compound; symmetry; system; theory; remark; result; expt.
RbMg4Sb3; P4/mmm; at 2 GPa; vdW-DF2; -; min. optical phonon freq. at Γ (imag. as negative) 53.12 cm^-1; -
ZrBaAs2O8; P-3m1, #164; -; HLE16; -; "average high-frequency dielectric constant 2.964; long-wavelength refractive index n∞ averaged over polarisation directions 1.722; Δn (ne − no) -0.034"; -
V3Cu5; Amm2; -; GGA-PBEsol; doubtful; "electronic DOS in a window of about ±0.2 eV centered on the Fermi energy 0.919 states/eV per atom; spin polarization near EF -15.64 %; largest local spin magnetic moment μ_spin 1.150 μ_B"; -
InGa3S4; Pm; -; PET-OMAD-S (machine-learned potential); -; E_f -0.57 eV/atom; -
Au2ZrSr; P4/mmm, #123; -; GGA-PBEsol; -; "C13 57.37 GPa; C33 139.9 GPa; C44 27.96 GPa; Poisson's ratio νH in the Hill approximation 0.353; longitudinal acoustic velocity (polycrystalline average) 3.313 km s⁻¹; isotropic aggregate VS 1.580 km s⁻¹"; -
HgCu2SiSSe3; Cm, #8; -; r²SCAN; -; "lattice parameter a 8.024 Å; length of lattice vector b 8.052 Å; c-axis length 6.668 Å; ρ_calc 5.990 g/cm3; avg. NN distance rNN 2.301 Å; β (conventional cell) 126.5 degrees"; -
beta-Ni4Mo; -; (001) biaxial strain, ε = -1.5%; SevenNet-0 (machine-learned potential); without LO-TO splitting; highest Γ-point phonon frequency 255 cm^-1; -
alpha-GaAgO2; -; -; r²SCAN; -; atomic volume 12.0 Å³ per atom; GaAgO2 (Pna21): volume 13.59 Å³/atom (293 K, diffraction)
K2CsOCl; P4/mbm, #127; -; LDA; -; hole effective mass (harmonic mean over directions) 0.753 m0; -
Pt7CoGe2; Cm, #8; -; HSE; -; magnetization M 0.28 μ_B/atom; -
AlNiRuTi; F-43m, #216; -; r²SCAN; -; min. optical phonon freq. at Γ (imag. as negative) 200.5 cm^-1; -
AlScN2; P-4m2, #115; at 6 GPa; r²SCAN; -; "lattice parameter a 3.225 Å; c-axis length 4.616 Å; ρ_calc 3.458 g/cm3; avg. NN distance rNN 1.947 Å; shortest Sc nearest-neighbour distance 2.062 Å; first-shell Sc bond distance (max.) 2.062 Å"; -